Simulation summary

Crystal & Space group & System & Functional & Result & measured \\
\hline
Al$_2$Th & P6$_3$/mmc & - & r2SCAN+rVV10 & volume per atom 21 Å³/atom & Al2Th (P6/mmm): volume 23.13 Å³/atom (diffraction) \\
Mo7ReS16 & Amm2 & - & r2SCAN+rVV10 & density 5.25 g/cm³; E$_{compound}$ − E$_{competing}$ phases 40 meV/atom; cohesive energy E$_c$ 5.05 eV per atom & - \\
CaLu$_2$O$_4$ & Pnma & - & DFT-HSE06 & calculated energy gap 5.3 eV & - \\
(100) BiPbTl$_2$ surface & P4/mmm & - & DFT-r2SCAN & γ$_{surf}$ 0.3 J m-2 & - \\
(10-1) nickel tungstate surface & P2$_1$/c & - & r2SCAN+U+rVV10 & γ$_{surf}$ 1.0 J m-2 & - \\
Co$_2$Fe$_2$Ga & R-3m & - & DFT-r2SCAN & magnetic moment 1.7 μB per atom & - \\
MnNi4 & I4/m & (121) surface & BEEF-vdW, on RPBE's structures & energy of adsorption E$_{ad}$ of oxygen at the BEEF-vdW level -0.20 eV & - \\
Pd5Bi2 & C2/m & (20-1) surface & RPBE & hydrogen adsorption energy calculated with the RPBE functional -0.33 eV; oxygen adsorption energy calculated with the RPBE functional 1.92 eV; ΔE_H* − ΔE_O* (RPBE) -2.25 eV & - \\
(101) AgRhTe$_4$ surface & P2/m & - & r2SCAN+rVV10 & γ$_{surf}$ 0.6 J m-2 & - \\
Ga$_2$OY$_4$ & I4/mmm & - & DFT-r2SCAN & E$_{form}$ -1.3 eV per atom & - \\
Cu2GeTe2Se & Imm2 & - & r2SCAN+rVV10 & magnetic moment 0.0 μB per atom & - \\
La$_4$N$_2$Se$_3$ & C2/c & - & DFT-HSE06 & calculated smallest direct band-gap energy E$_g$,dir 2.41 eV & - \\